Task: estimate the mBJ result for a neutral V_H center in Mg2FeH6 (Fm-3m, No. 225) (36-atom supercell).
Answer: calculated largest gap near E_F 1.659 eV and calculated E_gap (HOMO-LUMO) 1.659 eV

Q: What does evGW0@PBEsol give for In3Ga3Al2P8 (Pm, No. 6)?
A: The calculated largest gap near E_F is 1.845 eV and the calculated E_gap (HOMO-LUMO) is 1.845 eV.

Q: What does HSE06 give for alpha-PbO2-type TiO2?
A: The calculated largest gap near E_F is 4.237 eV and the calculated E_gap (HOMO-LUMO) is 4.237 eV.
Measurements on TiO2 (Pbcn) find a band gap of 3.18 eV (powder, nanostructure, valence-loss EELS and UV-VIS diffuse reflectance).

Task: estimate the PBEsol result for a Se_O center (next to 3 Ca and 3 Sr) in SrCa2O3 (P-3m1, No. 164) (1 out of 12).
Answer: calculated largest gap near E_F 2.762 eV and calculated E_gap (HOMO-LUMO) 2.762 eV

Q: What does DD-PBE0 give for spinel Mg2SiO4?
A: The calculated largest gap near E_F is 8.756 eV and the calculated E_gap (HOMO-LUMO) is 8.756 eV.
When Mg2SiO4 (forsterite, Pnma) is measured, the band gap is 8.7 eV (300 K, normal-incidence specular reflectance).

Q: What does HSE06 give for a neutral Na interstitial in KNa2Ag3P2 (R-3m) (32-atom cell)?
A: The calculated largest gap near E_F is 1.077 eV and the calculated E_gap (HOMO-LUMO) is 0.000 eV.

Q: What does evGW0@r²SCAN give for CdAlSbTe (R3m, No. 160)?
A: The calculated largest gap near E_F is 1.818 eV and the calculated E_gap (HOMO-LUMO) is 1.818 eV.

Q: What does r²SCAN0 give for a Na_Cu center in stannite Cu2ZnGeSe4 (I-42m, No. 121) (1 out of 8) (remark: doubtful)?
A: The calculated largest gap near E_F is 1.904 eV.
Experimentally, undoped Cu2ZnGeSe4 (I-4) has a band gap of 1.38 eV (powder, diffuse reflectance).

Q: What does HSE06 give for Ca substituting for Cu in Cu2CdSnTe4 (I-42m) (1 in 8) (remark: doubtful)?
A: The calculated largest gap near E_F is 0.613 eV.

Task: estimate the r²SCAN+D3(BJ)-ATM result for Br substituting for O in rock-salt CaO (Fm-3m) (1 in 16) (remark: doubtful: the moment doesn't fit the electron count, so bands are partly filled on this k-mesh).
Answer: calculated largest gap near E_F 3.989 eV and calculated E_gap (HOMO-LUMO) 0.000 eV
When undoped CaO (rocksalt, Fm-3m) is measured, the band gap is 6.9 eV.

Q: What does PBEsol give for Sc4InAl2N7 (Cm, No. 8)?
A: The calculated largest gap near E_F is 0.891 eV and the calculated E_gap (HOMO-LUMO) is 0.891 eV.

Q: What does RS-DDH give for a Mg_Ag center in Ag3VS3Se (R3m, No. 160) (1 out of 12)?
A: The calculated largest gap near E_F is 1.772 eV, the calculated E_gap (HOMO-LUMO) is 1.772 eV, the cell spin magnetic moment is 1 μB and the maximum site-projected spin moment is 0.985 μB.